* silver palladium oxide (Ag3Pd3O8) (R-3m): r2SCAN density 6.70 g/cm³, cohesive energy 3.43 eV/atom, states at Fermi level 0.396 per eV per atom
* MnRhF6 (P-1): r2SCAN+U formation energy -2.27 eV per atom
* actinium nickel palladium oxide (Ac2NiPdO6) (P21/c): r2SCAN+U volume 12.8 Å³ per atom
* thallium palladium selenide (TlPd2Se3) (P-3m1): PBE formation energy -0.40 eV per atom
* lanthanum rhodium germanide (LaRh3Ge2) (P6/mmm): r2SCAN density 9.38 g/cm³, energy above competing phases 21 meV/atom, cohesive energy 5.56 eV/atom, states at Fermi level 0.25 per eV per atom
* iron palladium platinum oxide (FePdPt2O6) (Cmmm): r2SCAN+U density 9.60 g/cm³, energy above competing phases 8 meV/atom
* titanium niobium chloride (TiNbCl8) (C2): r2SCAN+rVV10 formation energy -1.71 eV per atom
* ZrH2Si2O5 (C2): r2SCAN+D4 static dielectric constant 5.3
* AuCsClF2 (I4/mmm): r2SCAN+rVV10 volume 24.6 Å³ per atom
* Cs2Na2HfTe4 (C222): DD-r2SCANH with spin-orbit coupling calculated band gap 3.51 eV
* KAgO2H2 (C2/m): HSE06 magnetic moment 0.00 μB per atom
* strontium monoaluminate (Ama2): r2SCAN magnetic moment 0.00 μB per atom
* SrLaTi2O6 (I-42m): PBEsol+DMFT at 600 K, paramagnetic mass enhancement by DMFT 1.4, electronic heat capacity coefficient γ by DMFT, per formula unit 11.8 mJ/(mol K²), largest instantaneous local moment along one axis by DMFT 1.26 μB, paramagnet's largest lasting local moment along one axis by DMFT 0.2 μB, paramagnet's gap by DMFT 0.0 eV
* sodium lithium silver sulfide (NaLi3Ag2S3) (Ama2): PBE volume 19.5 Å³ per atom
* silver copper fluoride (Ag3CuF6) (R-3): r2SCAN+rVV10 calculated least direct gap 0.71 eV
* uranium niobium boride (UNbB4) (Pbam): r2SCAN (remark: the magnetic order is undecided) magnetic moment 0.34 μB per atom
* OsK2O2Cl4 (I4/mmm): r2SCAN volume 23.7 Å³ per atom; vs measured: volume 23.76 Å³/atom (diffraction)
* KMnZnAs2 (I-4m2): r2SCAN formation energy -0.55 eV per atom
* Sr3W2O9 (R-3c): r2SCAN+rVV10 magnetic moment 0.00 μB per atom
* intermetallic SrMg2Bi2 (P-3m1): r2SCAN+rVV10 formation energy -0.75 eV per atom
* sodium wolframate (C2/c): PBE calculated band gap 3.82 eV
* Pb3HgBr6 (P21/m): r2SCAN+rVV10 formation energy -0.91 eV per atom
* nickel titanium sulfide (NiTiS2) (P-3m1): r2SCAN magnetic moment 0.04 μB per atom
* intermetallic PtAu (R3m): r2SCAN largest atomic moment 0.15 μB, magnetisation 0.04 T, size of the spin polarisation at Fermi level 3 %, lead of parallel spins over the best other order 0.0 meV per magnetic atom
* calcium iridium silicide (Ca2Ir3Si) (P63/mmc): r2SCAN magnetic moment 0.00 μB per atom
* CmBO3 (P212121): r2SCAN+rVV10 largest atomic moment 6.35 μB, magnetisation 0.00 T, lead of parallel spins over the best other order -13.3 meV per magnetic atom
* SrGe2 (P42/mmc): r2SCAN magnetic moment 0.00 μB per atom
* TlPt2S3 (P-3m1): HSE06 calculated least direct gap 1.58 eV
* LiThSi (I4/mmm), no spin: r2SCAN shear modulus 36 GPa, Young's modulus 83 GPa
* manganese vanadium oxide (MnV5O6) (Pmm2): r2SCAN+U formation energy -2.10 eV per atom
* AgBiTe2 (R-3m), element: Ag: PBEsol, harmonic lowest optical phonon at Γ (negative if imaginary) by PBEsol 62 cm⁻¹, highest phonon at Γ without the LO shift by PBEsol 117 cm⁻¹, lowest phonon among the waves that double the cell (negative if imaginary) by PBEsol -20 cm⁻¹, most imaginary phonon (negative, or 0 if there is none) by PBEsol -20 cm⁻¹, top of the phonon spectrum by PBEsol 132 cm⁻¹
* VB2 (R-3m): r2SCAN volume 8.3 Å³ per atom; vs measured: VB2 (P6/mmm): volume 7.93 Å³/atom (295 K, diffraction)